{"compound": "alpha-Sr3P2O8", "space_group": "R-3m", "method": "r2SCAN", "hole effective mass mh* harmonically averaged over directions [m_0]": 2.099}
{"compound": "HfTi3N4Cl4", "space_group": "Cmm2", "method": "PBE+D3(BJ)", "remark": "doubtful", "hole effective mass mh* harmonically averaged over directions [m_0]": 0.363}
{"compound": "Li2TaNbO6", "space_group": "R3", "system": "+1.6% uniaxial strain along [0001], other dimensions held", "method": "PBE", "hole effective mass mh* harmonically averaged over directions [m_0]": 1.862, "strain energy [meV atom⁻¹]": 1.722, "uniaxial stress σ (positive in tension) [GPa]": 3.629}
{"compound": "GeSi3O8", "space_group": "C2, No. 5", "method": "LAK", "hole effective mass mh* harmonically averaged over directions [m_0]": 2.454}
{"compound": "HfZrGe2O8", "space_group": "C2/m, No. 12", "method": "PBE", "hole effective mass mh* harmonically averaged over directions [m_0]": 1.758}
{"compound": "CaMg2Bi2", "space_group": "P-3m1, No. 164", "system": "-1.5% uniaxial strain parallel to [0001]", "method": "LDA (VWN)", "hole effective mass mh* harmonically averaged over directions [m_0]": 0.073, "lab value": "unstrained CaMg2Bi2 (P-3m1): hole mass 0.46 m_e (single crystal, density-of-states mass from room-temperature Seebeck and Hall data)"}
{"compound": "Sn9Ge3O16", "space_group": "C222, No. 21", "method": "PW91", "hole effective mass mh* harmonically averaged over directions [m_0]": 1.319}
{"compound": "pyrochlore-type La2Zr2O7", "system": "[111] axis strained by +1%, remaining dimensions unchanged", "method": "PBEsol", "remark": "doubtful", "hole effective mass mh* harmonically averaged over directions [m_0]": 0.803}
{"compound": "SnSiO4", "space_group": "I-4, No. 82", "system": "at the lattice parameters of GeSiO4", "method": "PBE", "remark": "doubtful", "hole effective mass mh* harmonically averaged over directions [m_0]": 3.335}
{"compound": "SnSi5C6", "space_group": "P3m1", "system": "+1.2% biaxial strain in the (0001) plane", "method": "PBE", "hole effective mass mh* harmonically averaged over directions [m_0]": 0.625, "strain energy [meV atom⁻¹]": 4.827, "average in-plane stress (tensile positive) [GPa]": 5.648}
{"compound": "β-quartz SiO2", "system": "+3% uniaxial strain parallel to [0001]", "method": "r2SCAN", "remark": "doubtful", "hole effective mass mh* harmonically averaged over directions [m_0]": 2.189}
{"compound": "AsI3", "space_group": "R-3, No. 148", "system": "+1.6% uniaxial strain parallel to [1-100]", "method": "rev-vdW-DF2", "remark": "doubtful", "hole effective mass mh* harmonically averaged over directions [m_0]": 0.987}